{"formula": "Sr2NI", "sg": "R-3m", "xc": "r²SCAN+rVV10", "theoretical min. direct gap [eV]": 2.20}
{"formula": "Li₁₇Nb₃Rh₂Te₈", "sg": "P4/nmm", "case": "wavelength: 633, thickness: 10", "xc": "DFT-PBEsol", "minimum ħω_p over polarizations [eV]": 0.00, "ωp,mid/ωp,max (principal values)": 1, "reflectivity R(λ = 633 nm) [%]": 24, "quasi-static Q_LSPR (−ε1/ε2) at 633 nm": 0.00, "lightness L*": 58, "a* (redness/greenness)": -3}
{"formula": "GeS2", "sg": "P42/nmc", "xc": "r²SCAN+rVV10 with independent particles and HSE06's gap, at 589 nm", "birefringence Δn at 589 nm for a photon energy below the direct gap": 0.014, "refractive index n at 589 nm (below the direct band gap)": 2.54}
{"formula": "Cs₂Mg₄In₂P₃", "sg": "I4/mmm", "xc": "r²SCAN+rVV10", "density [g/cc]": 3.53, "E_coh [eV/atom]": 2.86, "DOS at EF [per eV per atom]": 0.25}
{"formula": "LiAuF₄", "sg": "P4₂/m", "xc": "r²SCAN+rVV10", "atomic volume [A^3/atom]": 13.6, "experiment": "LiAuF4 (C2/c): volume = 12.22 Å³/atom (diffraction)"}
{"formula": "BaCdBiF", "sg": "P4/nmm", "xc": "DFT (r2SCAN)", "density [g/cc]": 7.35, "E_hull (compound itself excluded from the hull) [meV atom⁻¹]": -26, "E_coh [eV/atom]": 3.51}
{"formula": "MgRu₂Si", "sg": "Fm-3m", "xc": "DFT-PBEsol", "ωln [meV]": 18.0, "London penetration depth λL in the clean limit [nm]": 32, "clean-limit coherence length [nm]": 1380, "λ⟨ω²⟩ [meV²]": 181}
{"formula": "Li2MoF5", "sg": "C2/m", "xc": "r²SCAN+U", "density [g/cc]": 3.59, "E_hull (compound itself excluded from the hull) [meV atom⁻¹]": 82}
{"formula": "PtPb₂", "sg": "Pa-3", "xc": "DFT-PBE", "heat of formation [eV/atom]": -0.12}
{"formula": "LaNi₂N₂", "sg": "I-4m2", "case": "element: Ni", "xc": "r²SCAN, initial state alone", "average Ni 2p3/2 binding energy in the initial-state approximation [eV]": 853.03, "largest initial-state Ni 2p3/2 core-level shift between any two sites [eV]": 0.00}
{"formula": "SrGa₂SnO₆", "sg": "C2/m", "xc": "hybrid DFT (HSE06)", "heat of formation [eV/atom]": -2.07}
{"formula": "LiPt₂Be", "sg": "Fm-3m", "xc": "DFT (r2SCAN)", "phonon-limited resistivity at 300 K along the most conductive direction (r2SCAN) [μΩ cm]": 2.69, "resistivity anisotropy ρ_max/ρ_min (r2SCAN)": 1, "Ziman resistivity ρe-ph at T = 77 K (r²SCAN) [μΩ cm]": 0.39, "r2SCAN phonon-limited TCR at 300 K [% per K]": 0.397, "Drude relaxation time at 300 K (r2SCAN) [fs]": 30.0, "plasma energy ħω_p (r2SCAN) [eV]": 7.79}
{"formula": "Pd₂GaSb", "sg": "P-6m2", "xc": "DFT (LDA)", "net magnetic moment μ [Bohr magnetons per atom]": 0.00}
{"formula": "Zn3PI3", "sg": "Pm", "xc": "DFT (r2SCAN)", "high-frequency dielectric constant": 5.47}
{"formula": "Pt₄Be₃", "sg": "Im-3m", "xc": "DFT (r2SCAN)", "heat of formation [eV/atom]": -0.69}
{"formula": "AuCu3-type YPd₃", "xc": "DFT (r2SCAN)", "r2SCAN square-wire resistivity ρ (w = 8 nm, T = 300 K) [μΩ cm]": 18.8}
{"formula": "NpCl₄", "sg": "I4₁/amd", "xc": "time-dependent LDA", "energy loss at the strongest EEL peak by time-dependent density functional theory [eV]": 22.1}
{"formula": "CaLaMg₂", "sg": "Fm-3m", "xc": "PBEsol with the coupling to phonons", "Sommerfeld coefficient [mJ/(mol K²)]": 15.73}
{"formula": "Tb₂CuO₄", "sg": "I4/mmm", "xc": "DFT (r2SCAN)", "density [g/cc]": 8.51, "E_hull (compound itself excluded from the hull) [meV atom⁻¹]": 9}
{"formula": "ZrSnS4", "sg": "P-3m1", "xc": "r²SCAN+rVV10", "density [g/cc]": 4.09, "E_hull (compound itself excluded from the hull) [meV atom⁻¹]": 0, "E_coh [eV/atom]": 4.78}
{"formula": "RuPSe", "sg": "P2₁/c", "xc": "DFT (r2SCAN)", "atomic volume [A^3/atom]": 16.4}
{"formula": "RbHgCrO₄", "sg": "C2/m", "xc": "an optimally tuned hybrid (PBE-based)", "optimally tuned short-range exact-exchange fraction [%]": 18.5, "spread of the Wannier function used for tuning [Å²]": 1.31}
{"formula": "Pb₂OSe", "sg": "P2₁/m", "xc": "hybrid DFT (HSE06)", "theoretical min. direct gap [eV]": 1.90}
{"formula": "Cs2PtSn2", "sg": "Cmmm", "xc": "r²SCAN+rVV10", "theoretical band gap [eV]": 0.00}